First-principles data

In experiments on ZrO2 (monoclinic, P21/c), the highest zone-centre phonon is 753 cm⁻¹ (powder, Raman spectroscopy). r2SCAN meta-GGA predicts that cubic zirconium oxide (Fm3̄m, no. 225) (remark: without LO-TO splitting) has an ω_max(Γ) of 574 cm^-1.